Formula	Space group	Case	measured	Theory	Remark	Result
monoclinic Hg3Se2Br2	C2/m, no. 12	-	-	DFT-HSE06	-	formation enthalpy -0.50 eV per atom
Rb3Nb2AsSe11	Cc	-	-	rev-vdW-DF2	-	lattice parameter along the a axis 15.054 Å; b lattice parameter 13.266 Å; cell length c 10.003 Å; angle β between lattice vectors a and c 99.33 °
hexagonal Co3CeB2	P6/mmm, no. 191	-	-	r2SCAN0	-	net magnetic moment μ 0.02 Bohr magnetons per atom
orthorhombic ZnEu2BaO5	Pnma, no. 62	-	a = 7.179, b = 12.536, c = 5.791 Å (orthorhombic green phase (BaY2CuO5 type), (Pbnm setting, x-ray powder Rietveld refinement, on the paper's own axes)	PBE+D3	-	lattice parameter along the a axis 12.514 Å; b lattice parameter 5.778 Å; cell length c 7.212 Å
C16 Zr2Ni	I4/mcm	-	-	optB88-vdW	-	net magnetic moment μ 0.00 Bohr magnetons per atom
trigonal RbFeMo2O8 (rubidium iron molybdate)	P-3m1, no. 164	-	a = 5.69, c = 7.48 Å	vdW-DF3-opt2	-	lattice parameter along the a axis 5.710 Å; cell length c 7.345 Å
monoclinic CeNaP2Se6	P21/c, no. 14	-	-	DFT-HSE06	-	theoretical smallest direct gap 3.04 eV
Hg7InS6Cl5	P-1	-	-	DFT (LDA)	-	formation enthalpy -0.54 eV per atom
hexagonal Cs2W3O12Te	P63, no. 173	-	-	RPBE	it relaxed far from the starting structure	rigidity modulus μ of the isotropic aggregate 16.2 GPa; tensile modulus (isotropic) 42.1 GPa; ν (polycrystalline) 0.298; stiffness matrix element C11 105 GPa; stiffness matrix element C12 48.6 GPa; stiffness matrix element C13 16.4 GPa
trigonal AgTlSe2	P-31m, no. 162	-	volume = 28.01 Å³/atom (diffraction)	r2SCANh	-	mean atomic volume 28.1 Å³/atom
cubic Tl2O3 (thallium(III) oxide)	Ia-3, no. 206	-	formation enthalpy = -390.37 kJ/mol (298 K)	optB86b-vdW	-	formation enthalpy -0.77 eV per atom
tetragonal Tl6SeI4 (thallium selenoiodide)	P4/mnc, no. 128	-	a = 9.18, c = 9.68 Å	DFT (LDA)	-	lattice parameter along the a axis 8.825 Å; cell length c 9.432 Å
monoclinic GdNO5H2	P21, no. 4	-	-	optB88-vdW	-	formation enthalpy -1.63 eV per atom
scheelite-type hafnium germanate	-	-	volume = 10.34 Å³/atom (diffraction)	vdW-DF3-opt2	-	mean atomic volume 10.4 Å³/atom
Rb5Li6B11O22	C2	on the r2SCAN structure	-	PBE0	-	theoretical bandgap energy 6.85 eV
monoclinic In3CuK2Se6	C2/c, no. 15	using the r2SCAN-rVV10 relaxed structure	-	LC-ωPBE	-	theoretical bandgap energy 6.44 eV
3C-SiC	F-43m	-	a = 4.36 Å (3C, 300 K)	PBE+D3	-	lattice parameter along the a axis 4.349 Å
cubic Ba2NiWO6 (barium nickel tungstate)	Fm-3m, no. 225	-	-	optB86b-vdW	-	longitudinal sound speed 5.52 km s⁻¹; shear sound velocity 3.06 km s⁻¹; Debye temperature (Θ_D) 430 K
orthorhombic Eu3Sb4S9	Pnma, no. 62	-	-	DFT (LDA)	-	formation enthalpy -1.07 eV per atom
inverse spinel magnesium ferrite	Imma, no. 74	-	MgFe2O4 (inverse spinel, Fd-3m): bulk modulus = 182 GPa (powder)	r2SCAN+D4	-	bulk modulus B 185 GPa
CsCl-type cesium bromide	-	-	refractive index = 1.663 (cubic, single crystal, at 10000 nm, 298 K)	DFT-r2SCAN	of the electrons alone, at long wavelengths	refraction index 1.69; double refraction 0.000
tetragonal Li2B4O7 (lithium tetraborate)	I41cd, no. 110	-	static permittivity = 9.5 (single crystal, (110) cut, <001> propagation SAW substrate)	DFT-r2SCAN	-	low-frequency dielectric constant 6.2
tetragonal Ir2EuSi2	I4/mmm, no. 139	-	a = 4.074, c = 10.108 Å (diffraction)	HSE06+D3	-	lattice parameter along the a axis 4.046 Å; cell length c 10.016 Å
pseudowollastonite-type strontium metasilicate	-	-	volume = 14.92 Å³/atom (293 K, diffraction)	B3LYP	-	mean atomic volume 15.3 Å³/atom
chalcopyrite ZnGeAs2	I-42d	-	band gap = 1.15 eV	revTPSS	-	theoretical smallest direct gap 0.31 eV
orthorhombic NaMnF3 (sodium manganese trifluoride)	Pnma, no. 62	-	a = 5.747, b = 8.004, c = 5.548 Å (diffraction, on the paper's own axes)	DFT-PBEsol	-	lattice parameter along the a axis 5.733 Å; b lattice parameter 7.950 Å; cell length c 5.507 Å
sigma-AlTa2	-	-	a = 9.828, c = 5.232 Å (Nb2Al type)	r2SCAN-L	-	lattice parameter along the a axis 9.906 Å; cell length c 5.205 Å
Nb5Si3	I4/mcm	-	formation enthalpy = -516 kJ/mol (give or take 0.025, at 298 K)	r2SCAN+D4	-	formation enthalpy -0.76 eV per atom
full-Heusler TiRu2Ge	-	-	a = 6.034 Å (polycrystal, 300 K, powder X-ray diffraction)	vdW-DF2	-	lattice parameter along the a axis 6.223 Å
C-type yttrium oxide	-	-	shear modulus = 67 GPa, Young's modulus = 173 GPa (polycrystal, 293 K), Poisson's ratio = 0.3 (cubic, 293 to 1273 K), C11 = 233 GPa (cubic, single crystal, 298 K), C12 = 112.4 GPa (single crystal, 295 K, Brillouin spectroscopy)	DFT-PBEsol	-	rigidity modulus μ of the isotropic aggregate 64.5 GPa; tensile modulus (isotropic) 169 GPa; ν (polycrystalline) 0.310; stiffness matrix element C11 220 GPa; stiffness matrix element C12 113 GPa; stiffness matrix element C13 113 GPa
B2 cobalt aluminide	-	-	bulk modulus = 162 GPa	BLYP	-	bulk modulus B 165 GPa
monoclinic SnCdNa2S4	C2, no. 5	using the r2SCAN-rVV10 relaxed structure	-	DD-r2SCANH with spin-orbit coupling	-	theoretical smallest direct gap 3.83 eV